Calculated properties

In4SSeTe2 (I-4m2), (001) biaxial strain, ε = +1.5% by PET-MAD-S 1.6 (machine-learned potential) → strain energy Es 3.022 meV atom⁻¹, mean in-plane stress σ∥ (positive = tensile) 1.136 GPa
In3Y (Pm-3m), constrained to the YTl3 lattice by DFT (LDA) → ν_VRH 0.290, longitudinal acoustic velocity (polycrystalline average) 3.330 km/s, polycrystalline shear wave velocity 1.810 km/s, Debye temperature (elastic) 206.5 K
purple plague (AuAl2) (Fm-3m) by PBE+D3(BJ) → DOS within ~0.2 eV of EF 0.300 states/eV per atom, mean Fermi speed 10.98 10⁵ m/s
BP (Fmm2) by SevenNet-l3i5 (machine-learned potential) (remark: doubtful: it includes the strain energy of another functional's geometry) → relative energy vs. the P63/mmc polymorph 33.32 meV atom⁻¹
HfO6SiZn2 (R3) by MACE-MPA-0 (machine-learned potential) (remark: without LO-TO splitting) → maximum zone-center phonon frequency (no LO-TO splitting) 672 cm^-1
MgO4Sn3 (Pm), constrained to the MgZn3O4 lattice by DFT (PBEsol) → ⟨dNN⟩ 2.000 Å, Sn-site bond length averaged over the 4 nearest neighbours 2.200 Å
LiZn (I4_1/amd) by DFT (PBEsol) → a 4.298 Å, lattice parameter c 6.053 Å, crystallographic density Dx 4.296 g/cm^3, ⟨dNN⟩ 2.628 Å
In3Al3P4As2 (Cm) by PBEsol+D3 → conduction-band effective mass 0.30 m_0
Cs2Fe2Li4O5 (P2_1/c) by PBE+U → a 7.243 Å, length of lattice vector b 6.644 Å, lattice parameter c 11.32 Å, conventional-cell β 123.3 deg
MoNbW2 (Pm) by SCAN → DOS within ~0.4 eV of EF 0.412 states/eV per atom
BiMn2O6Sb (R3), (0001)-plane biaxial strain: +2.25%, cell clamped out of plane by DFT (PBEsol) → ⟨dNN⟩ 2.030 Å, shortest O–neighbor distance in the first coordination shell 1.960 Å, longest O–neighbour distance in the first coordination sphere 2.116 Å
BiSbTe3, freestanding sheet by DFT (PBEsol) → conduction-band effective mass 0.09 m_0
ordered InP0.25As0.75 (Amm2) by DFT (PBEsol) (remark: without LO-TO splitting) → maximum zone-center phonon frequency (no LO-TO splitting) 294 cm^-1
SnAl2SiO6 (R3), on the lattice of SnAl2GeO6 by vdW-DF-cx → calculated E_gap 2.06 eV
Gd11Ni4Ag9 (Cmmm) by PBE+U → a 14.20 Å, length of lattice vector b 21.39 Å, lattice parameter c 3.617 Å
ordered Mg0.8Zn0.2O (I4/mmm) by MACE-MPA-0 (machine-learned potential) → elastic constant C44 120.8 GPa, ν_VRH 0.231, longitudinal acoustic velocity (polycrystalline average) 8.346 km/s, polycrystalline shear wave velocity 4.939 km/s, Debye temperature (elastic) 762.0 K
ordered AlP0.5Sb0.5 (P3m1), under uniaxial strain of -2% in the [11-20] direction by CHGNet 0.3.0 (machine-learned potential) (remark: without LO-TO splitting) → maximum zone-center phonon frequency (no LO-TO splitting) 358 cm^-1
matlockite-type BaFI (P4/nmm), -1.5% uniaxial strain along [110] by DFT (PBEsol) (remark: doubtful: it relaxed to a cell whose proportions differ from the given one's by over 8%) → directionally averaged hole effective mass (harmonic mean) 0.842 m_0, strain energy Es 1.007 meV atom⁻¹, stress along the uniaxial loading direction (positive for tension) -0.739 GPa
Co6AsP (C2), -1.5% biaxial strain in the (010) plane, other dimensions held by DFT (PBEsol) → DOS within ~0.4 eV of EF 1.095 states/eV per atom, spin polarization near the Fermi level -47.29 %, maximum spin magnetic moment on a single atom 1.288 μB, strain energy Es 7.954 meV atom⁻¹, mean in-plane stress σ∥ (positive = tensile) -8.104 GPa
Fe2MnNi2 (P4/mmm), under uniaxial strain of -0.75% in the [001] direction by DFT (PBE) (remark: doubtful) → volume 11.2 A^3/atom
MoO9W2 (P-3m1), (0001) biaxial strain, ε = +2% by DFT (PBE) → a 5.524 Å, lattice parameter c 6.481 Å, crystallographic density Dx 5.891 g/cm^3, ⟨dNN⟩ 1.924 Å, shortest W–neighbor distance in the first coordination shell 1.928 Å, longest W–neighbour distance in the first coordination sphere 1.928 Å
Al12Mo2NbTa (Pmmm) by BLYP (remark: doubtful: it includes the strain energy of another functional's geometry) → formation energy per atom -0.28 eV/atom
rock salt GeSe, at 1.5 GPa by DFT (PBEsol) → volume 21.0 A^3/atom [measured: GeSe (Pnma) at ambient pressure: volume 22.57 Å³/atom (diffraction)]
CNNbV (R3m), (0001) biaxial strain, ε = -2.4% by MACE-MPA-0 (machine-learned potential) → strain energy Es 14.66 meV atom⁻¹, mean in-plane stress σ∥ (positive = tensile) -9.871 GPa
GaGe2SbTe5 (P3m1), (0001)-plane biaxial strain: +1.5%, cell clamped out of plane by DFT (LDA) → DOS within ~0.2 eV of EF 0.276 states/eV per atom
SnPb4STe4 (R3m) by DFT (LDA) (remark: doubtful) → conduction-band effective mass 0.11 m_0
NbWO4 (Cmmm), -1.2% biaxial strain in the (001) plane by DFT (PBE) → volume 11.5 A^3/atom
ordered Sn2.5Ge1.5Pb (Cm) by revTPSS → DOS within ~0.2 eV of EF 0.115 states/eV per atom
Si3Ti2Zr3 (P6_3/mcm) by revTPSS → formation energy per atom -0.96 eV/atom
Ru (Fm-3m) by EAM (force field) → volume 14.3 A^3/atom [measured: Ru (P63/mmc): volume 13.55 Å³/atom (diffraction)]
ordered Sn1.5Si0.5C (P3m1), (0001) biaxial strain, ε = +1.2% by DFT (LDA) → DOS within ~0.2 eV of EF 0.310 states/eV per atom
AuMg3 (P6_3/mmc), (0001) biaxial strain, ε = -1.6% by DFT (PBE) → volume 20.0 A^3/atom [measured: unstrained AuMg3 (P63/mmc): volume 19.72 Å³/atom (diffraction)]